With MVS, we obtain for RuCoNi$_{2}$ (Imm2, no. 44) a N(E) within ~0.2 eV of E$_{F}$ of 0.949 states/eV per atom, a ⟨v$_{F}$⟩ of 2.964 10⁵ m/s, a near-E$_{F}$ spin polarization of -54.35 % and a maximum local spin moment of 1.903 μ_B.
Calculations on TaFe (Pm$\bar{3}$m, no. 221) (two-up, two-down spin sequence) with PBEsol+SOC (remark: doubtful) yield an energy difference E − E(ferromagnetic start) of 57.69 meV per Fe atom.
With LDA, we obtain for BaNi$_{4}$InO$_{7}$ (F$\bar{4}$3m, no. 216) (two-up, two-down spin sequence) a maximum local spin moment of 1.005 μ_B.
Calculations on ScZrCoSi2 (C2/m) with PET-OMat-S (machine-learned potential) yield a shear modulus (VRH average) of 87.12 GPa, an isotropic Young's modulus in the Voigt–Reuss–Hill (VRH) scheme of 215.9 GPa, a Poisson's ratio ν$_{H}$ in the Hill approximation of 0.239, an isotropic aggregate V$_{P}$ of 6.985 km/s, a speed of sound (shear waves, polycrystal) of 4.089 km/s and a Θ$_{D}$ (elastic) of 535.5 K.
Calculations on Cd$_{6}$S$_{2}$Se$_{3}$Te (Cm, no. 8) (biaxially strained by -1.6% in the (001) plane) with r2SCAN yield a volume per atom of 28.3 Å^3/atom.
Calculations on CoCsH6Zn (P312, trigonal) with LDA yield an average electron effective mass of 0.80 m0.
With r2SCAN, we obtain for Ti$_{4}$CoSe$_{8}$ (C2/m, no. 12) (same cell size and shape as Ti$_{4}$CoS$_{8}$) a N(E) within ~0.4 eV of E$_{F}$ of 0.492 states/eV per atom.
With HSE06, we obtain for Sc$_{3}$Ag$_{3}$Te$_{2}$Se$_{4}$ (C2/m, no. 12) (+1.12% [001]/[010] shear strain) an average nearest-neighbor distance of 2.753 angstrom, a shortest center-to-vertex distance in the Se coordination polyhedron of 2.674 angstrom and a longest Se bond length in the first coordination shell of 3.008 angstrom.
With PBEsol+D3, we obtain for CuAu-ordered CuInS2 (P-4m2) (+1.6% biaxial strain in the (001) plane) a theoretical VBM–CBM gap of 0.00 eV. Measurements on unstrained CuInS2 (phase not stated) find a band gap of 1.55 eV (77 K).
Calculations on B2 PdAl (biaxially strained by +0.8% in the (001) plane) with LAK yield a N(E) within ~0.2 eV of E$_{F}$ of 0.310 states/eV per atom and a ⟨v$_{F}$⟩ of 10.80 10⁵ m/s.
With MS-B86bl, we obtain for cubic potassium cadmium fluoride (Pm$\bar{3}$m, no. 221) an average electron effective mass of 0.46 m0.
With PBEsol, we obtain for Ca2Ga6SiGe (Amm2) a N(E) within ~0.2 eV of E$_{F}$ of 0.257 states/eV per atom.
With MACE-MPA-0 (machine-learned potential), we obtain for Zn$_{2}$GaSn (Pmma, no. 51) (remark: without LO-TO splitting) a highest optical phonon frequency at Γ of 141 1/cm.
With MACE-MPA-0 (machine-learned potential), we obtain for Ca$_{2}$HfZr$_{3}$Ir$_{4}$ (C222, no. 21) a volume per atom of 22.5 Å^3/atom.
With PBEsol, we obtain for Sc$_{2}$TaN$_{3}$O (Immm, no. 71) a minimum optical phonon frequency ω$_{min}$ at the Γ point (imaginary modes negative) of -347.8 1/cm.
With rSCAN, we obtain for WTi2Al3 (Amm2) a N(E) within ~0.2 eV of E$_{F}$ of 0.633 states/eV per atom.
Calculations on Cr$_{3}$NiP$_{4}$ (Cm, no. 8) with PBEsol+DMFT yield a maximum PM-phase persistent d-shell moment of 0.858 μ_B, a max. d-shell μ$_{inst}$ of 2.081 μ_B and a QP mass enhancement of 1.588.
With r2SCAN+rVV10, we obtain for CH$_{8}$N$_{4}$O$_{4}$Te (P$\bar{1}$, no. 2) a volume per atom of 9.1 Å^3/atom.
Calculations on MnAg$_{9}$Au$_{2}$ (P4/mmm, no. 123) with PET-OMat-S (machine-learned potential) (remark: without LO-TO splitting) yield a highest optical phonon frequency at Γ of 165 1/cm.
With r2SCAN, we obtain for Ga$_{6}$BAs$_{7}$ (R3m, no. 160) a volume per atom of 21.5 Å^3/atom.
Calculations on Ca$_{3}$SiO (Imma, no. 74) (under uniaxial strain of -1% in the [010] direction) with HSE06 yield a unit-cell parameter a of 6.664 angstrom, a unit-cell edge length b of 9.319 angstrom, a cell parameter along the c axis of 6.692 angstrom, a ρ$_{calc}$ of 2.627 g/cc, an average nearest-neighbor distance of 2.502 angstrom and a shortest center-to-vertex distance in the Si coordination polyhedron of 3.090 angstrom. Experimentally, Ca3SiO (Imma) has a = 6.668, b = 9.43, c = 6.668 Å (single crystal, 295 K, single-crystal XRD, on the paper's own axes).
With r2SCAN+D3(BJ), we obtain for tin(IV) iodide (SnI$_{4}$) (I$\bar{4}$2m, no. 121) a volume per atom of 46.3 Å^3/atom. As measured, SnI4 (Pa-3) has a volume of 46.07 Å³/atom (diffraction).
Calculations on Na$_{2}$SiSe$_{3}$ (Cmc2$_{1}$, no. 36) with PET-OMat-S+D3(BJ) (machine-learned potential) yield a volume per atom of 27.0 Å^3/atom.
With LDA, we obtain for HfZrInAl (P4mm, no. 99) a N(E) within ~0.2 eV of E$_{F}$ of 0.745 states/eV per atom and a ⟨v$_{F}$⟩ of 3.931 10⁵ m/s.